crystal, space group, method, remark, formation enthalpy [eV per atom], experiment
Pb2Hg3ZnS6, P3m1, r²SCAN, -, -0.40, -
W3TaS8, P-6m2, SG4, doubtful: it includes the strain energy of another functional's geometry, -0.91, -
Nb₂Sn, I4/mmm, PBEsol, -, -0.20, -
MoSeTe₃V, P3m1, LDA, doubtful: it includes the strain energy of another functional's geometry, -0.33, -
Hf₃N₆Ta₂W, P3m1, r²SCAN, -, -1.37, -
AsBaO₆V, P-31c, PBEsol, -, -2.18, -
LiRhS₂, R-3m, PET-OMat-S (machine-learned potential), -, -0.78, -
InAl3N3As, P3m1, vdW-DF, doubtful: it includes the strain energy of another functional's geometry, -0.68, -
Ca₂Cl₂CuO₂, I4/mmm, PBEsol, -, -2.14, -
Cu₅NiRu₂, Pmmm, PET-OMat-S (machine-learned potential), -, 0.20, -
BaO₃Ti, I4/m, r²SCAN, -, -3.29, "BaO3Ti (P4mm): formation enthalpy -1660 kJ/mol (298 K, Barin's thermochemical tables)"
PSbSc₂Ti₂, I4mm, r²SCAN, -, -0.97, -
NaAl2TaO6, R-3, MACE-MPA-0 (machine-learned potential), -, -2.83, -
Pb₂SSnSrTe₃, Pm, r²SCAN, -, -0.84, -
Gd2Mn2O7, Fd-3m, PBE+U, -, -2.83, -
GaI₆W, F-43m, r2SCAN+SOC, -, -0.22, -
HfNiSi₂, Cmcm, PBEsol, -, -0.74, -
AlTi₅, P-62m, r²SCAN, -, -0.17, -
Ge₄Ir₅RuTa₂, I4/mmm, TM, doubtful: it includes the strain energy of another functional's geometry, -0.38, -
C₂In₄SSe, I-4, SOGGA, -, 0.21, -
Ni₂ReRh₅, I4/mmm, PET-OMat-S (machine-learned potential), -, -0.03, -
Mn₂Mo₃, P4/mmm, SevenNet-l3i5 (machine-learned potential), -, 0.01, -
Y3MoO6, R-3, SOGGA, doubtful: it includes the strain energy of another functional's geometry, -3.01, -
C₄H₄AlI₃N₂, P-1, r2SCAN+D3(BJ), -, -0.34, -